Simulation summary

Formula & Space group & Case & Functional & Remark & Result & measured \\
\hline
hexagonal AuCu6Ge & #187 & - & DFT (LDA) & - & formation energy -0.03 eV per atom & - \\
Sr3NF3 & Pm-3m & - & DFT-PBEsol & without LO-TO splitting & top zone-centre optical mode 280 cm⁻¹ & - \\
hexagonal TiAg3 & #194 & (0001) plane strained biaxially by +1% & DFT-PBEsol & - & out-of-plane strain ε_⊥ for the (0001) orientation -0.741 % & - \\
rhombohedral KCu4P3 & #166 & - & TPSS & doubtful: it includes the strain energy of another functional's geometry & formation energy -0.05 eV per atom & - \\
tetragonal TiPtRu2 & #123 & - & DFT (r2SCAN) & - & formation energy -0.52 eV per atom & - \\
trigonal WMo2Se2Te4 & #156 & (0001) plane strained biaxially by +1% & optB88-vdW & - & strain energy per atom 2.515 meV/atom; mean biaxial stress (tension positive) 1.539 GPa & - \\
tetragonal K2ZrBr5I & #107 & - & TASK & doubtful & m_e* 2.37 m_0 & - \\
Heusler Co2MnGa & #225 & - & hybrid DFT (HSE06) & doubtful; without LO-TO splitting & top zone-centre optical mode 254 cm⁻¹ & Co2MnGa (Fm-3m): highest zone-centre phonon = 260 cm⁻¹ (film, room-temperature infrared reflectance and transmittance) \\
orthorhombic ordered In0.25Al0.75N & #25 & - & hybrid DFT (HSE06) & - & theoretical bandgap energy 3.19 eV & - \\
triclinic As4O7 & #2 & - & PBEsol0 & - & theoretical lowest direct band-gap energy E_dir 4.631 eV & - \\
rhombohedral CdB2SiO6 & #148 & - & DFT-PBEsol & without LO-TO splitting & top zone-centre optical mode 1246 cm⁻¹ & - \\
cubic CaTiF6 & #225 & - & DFT (r2SCAN) & - & V/N 17.6 Å³/atom & CaTiF6 (R-3m): volume = 16.99 Å³/atom (diffraction) \\